First-principles data

| Formula | Space group | System | experiment | Theory | Remark | Result |
|---|---|---|---|---|---|---|
| TiZn2Al5 | C2/m | +2% equibiaxial strain in (010) | - | r2SCAN | - | unit-cell parameter a 17.27 angstrom; length of lattice vector b 3.821 angstrom; unit-cell edge length c 3.973 angstrom; mass density 3.996 g cm⁻³; mean distance to the closest neighbouring atom 2.669 angstrom; min. Al–1NN distance 2.593 angstrom |
| Pt4NiAg | P4/mmm | AFM, alternating (001) planes | - | r2SCAN | - | calculated bandgap energy 0.00 eV |
| YSc2Al2N5 | I4/mmm | - | - | r2SCAN | - | mass density 4.500 g cm⁻³; mean distance to the closest neighbouring atom 2.099 angstrom; unit-cell parameter a 3.180 angstrom; unit-cell edge length c 22.10 angstrom; mean distance d_avg of the 6 nearest atoms from the Al site 2.222 angstrom |
| S | P3221 | +1.5% biaxial strain in the (11-20) plane | - | B3LYP | - | calculated smallest valence-to-conduction band gap at the same k-point 3.720 eV |
| H8Co3P2O12 | P21/c | - | - | TPSSh | - | calculated bandgap energy 3.20 eV |
| CoPt7 | Fm-3m | - | - | MS0 | doubtful: the cell isn't fully relaxed | electronic DOS in a window of about ±0.2 eV centered on the Fermi energy 1.366 states/eV per atom; DOS spin polarization near EF -33.91 %; highest spin moment of any atom 2.308 μ_B |
| Sc2IrCu | Fm-3m | - | - | PBEsol | - | electronic DOS in a window of about ±0.2 eV centered on the Fermi energy 0.587 states/eV per atom; ⟨vF⟩ 4.842 10⁵ m/s; shear modulus (VRH average) 48.71 GPa; Hill Young's modulus EH 130.7 GPa; c11 179.7 GPa; c12 116.9 GPa |
| Sb2O3 (diantimony trioxide) | P21/m | at p = 6 GPa | Sb2O3 (Pccn) at ambient pressure: band gap 3.32 eV (powder, UV-Vis diffuse reflectance) | r²SCAN+D4 | - | calculated smallest valence-to-conduction band gap at the same k-point 2.716 eV |
| Sr2SnO4 (distrontium stannate) | P42/ncm | +3.6% equibiaxial strain in (001) | - | r2SCAN | - | out-of-plane strain normal to (001) -2.848 % |
| Pd4Cu5 | Immm | - | - | EAM (force field) | - | shear modulus (VRH average) 36.66 GPa; Hill Young's modulus EH 101.4 GPa; νH 0.383; polycrystalline longitudinal sound velocity 4.339 km/s; shear sound speed (polycrystalline) 1.888 km/s; Debye temperature (elastic) 267.7 K |
| Sr2GaP2O8F2 | P21/c | - | - | PET-OMAD-S+D3(BJ) (machine-learned potential) | - | V/N 12.5 Å³/atom |
| HfWSeTe3 | Pm | - | - | EV93 | - | electronic DOS in a window of about ±0.2 eV centered on the Fermi energy 0.555 states/eV per atom |
| FePt2 | I41/amd | AFM, alternating (110) planes | - | r2SCAN | - | V/N 14.5 Å³/atom |
| Sr2MgNbO6 | C2/m | - | - | r2SCAN | - | electronic DOS in a window of about ±0.2 eV centered on the Fermi energy 0.608 states/eV per atom |
| Nd2MnReGa2 | P-4m2 | - | - | PET-OMat-S (machine-learned potential) | without LO-TO splitting | highest optical phonon frequency at Γ 207 1/cm |
| La3Fe2Ge2 | Immm | - | - | r²SCAN+rVV10 | - | electronic DOS in a window of about ±0.2 eV centered on the Fermi energy 0.749 states/eV per atom |